1. NbCo₂Ga (#225): SCAN volume 12.9 Å³ per atom; vs measured: volume 13.17 Å³/atom (diffraction)
2. CdTiAl₂ (#123): MACE-MPA-0 (machine-learned potential) volume 16.8 Å³ per atom
3. TaIr5 (C2/m): DFT-PBEsol volume 14.5 Å³ per atom
4. LaTiGe (#129): PET-OMat-S (machine-learned potential) volume 24.1 Å³ per atom
5. MgSnSe₂ (#129), 4/4 superlattice: PET-OMat-S (machine-learned potential) volume 24.8 Å³ per atom
6. Ni6MnBi (Fm-3m), 1 + 1 superlattice: DFT (LDA) volume 11.8 Å³ per atom
7. hexagonal La₂O₃: DFT-PBEsol volume 16.0 Å³ per atom; vs measured: La2O3 (Ia-3): volume 18.62 Å³/atom (diffraction)
8. InSn (#164), 2/2 superlattice: DFT (r2SCAN) volume 26.8 Å³ per atom
9. Cr3Si-type Mo₃Al: EAM (force field) volume 16.5 Å³ per atom
10. LaPrCu2O6 (R-3), 2 + 2 superlattice: SevenNet-l3i5 (machine-learned potential) volume 11.7 Å³ per atom
11. LaRh₂Si₂O (#139): DFT-PBEsol volume 15.7 Å³ per atom
12. Ta₂Zr₂In₂AlGa (#99), 1/1 superlattice: DFT-PBEsol volume 18.6 Å³ per atom